Calculated properties

RaCa2As2 (P-3m1) | vdW-DF-cx | calculated band gap: 1.46 eV
NaLuO2(10-10) surface (R-3m, no. 166), film thickness 5.7 Å | PBEsol (remark: doubtful) | calculated band gap: 0.00 eV
V5Au (Cmmm), (100) surface, 8.7 Å film | HSE06 | calculated band gap: 0.00 eV
Ag5Al (Cmmm, no. 65) | LDA | calculated band gap: 0.00 eV
Sc2ZrGa2(101) surface (P4/mbm, no. 127), film thickness 12.3 Å | HISS | calculated band gap: 0.00 eV
Ca3PBr3 (Pm-3m) | HSE06 | calculated band gap: 2.60 eV
PbF3(001) surface (Fm-3m, no. 225), film thickness 13.5 Å | LDA | calculated band gap: 2.08 eV
BaRuZnP (P4/nmm, no. 129) | r2SCAN | calculated band gap: 0.00 eV
Ba2CaB2Se3S3 (P1, no. 1) | PBEsol | calculated band gap: 1.78 eV
Cd5STe4(010) surface (Cm, no. 8), film thickness 9.0 Å | LDA | calculated band gap: 1.35 eV
PtGaS(001) surface (P21, no. 4), film thickness 8.4 Å | r²SCAN+SOC | calculated band gap: 0.00 eV
In4GeSb2S (Fmm2, no. 42) | PBEsol | calculated band gap: 0.00 eV
SrGe2As2 (R-3m, no. 166), sheet, 2L | HSEsol | calculated band gap: 0.42 eV
Pt4Cu5 (I4/mmm) | mBEEF | calculated band gap: 0.00 eV
CdO, (101) film, ~10 Å thick | HISS | calculated band gap: 2.78 eV
Sr2Pb4TeSe5 (C2) | HSE12s | calculated band gap: 1.72 eV
Ni6Cu3Sn2Sb(10-10) surface (P-3m1, no. 164), film thickness 7.2 Å | optPBE-vdW | calculated band gap: 0.00 eV
K2NaBi(10-10) surface (P63/mmc, no. 194), film thickness 4.9 Å | HSE06 | calculated band gap: 0.41 eV
K2Na2PbO4 (C2/m, no. 12) | mTASK | calculated band gap: 2.81 eV
Cd2ZnSe3 (Cmc21, no. 36) | HSE12 | calculated band gap: 2.06 eV [measured: Cd2ZnSe3 (alloy, P63mc): band gap 1.99 eV (295 K, photoluminescence)]
HfTi2Sb(110) surface (Cmcm, no. 63), film thickness 7.6 Å | HSE06 | calculated band gap: 0.00 eV
Ca2Cu2Si (C2/c, no. 15) | HISS | calculated band gap: 0.00 eV
Mo2Se3Te (P-1) | HSE06+D3(BJ) | calculated band gap: 0.00 eV [measured: Mo2Se3Te (alloy, P63/mmc): optical gap 1.42 eV (1 layer, photoluminescence peak)]
YCu4Zn2 (I4/mmm), (101) surface, 3.9 Å film | HISS | calculated band gap: 0.00 eV
Ga8Al2N4As3P3 (Pm) | HSE06 | calculated band gap: 0.00 eV
Sc3CuAl2(101) surface (P4/mmm, no. 123), film thickness 12.3 Å | HISS | calculated band gap: 0.00 eV
RbCu2I3 (Pnma) | HSE06 | calculated band gap: 3.41 eV
CaSn2Te3, (001) film, ~13 Å thick ({110} of the parent cubic lattice) | HISS | calculated band gap: 0.54 eV
Ti2CO, (110) film, thickness ~8 Å, Ni replacing the outermost Ti atoms | HSE06 | calculated band gap: 0.00 eV
ZrNb2Te6 (C2/m, no. 12), sheet, 2L | HSEsol | calculated band gap: 0.00 eV
Po2SO3 (Pn-3m, no. 224) | N12-SX | calculated band gap: 1.38 eV
AgSbS (Pnma), (100) surface, 12.3 Å film | HSE12s+SOC | calculated band gap: 0.94 eV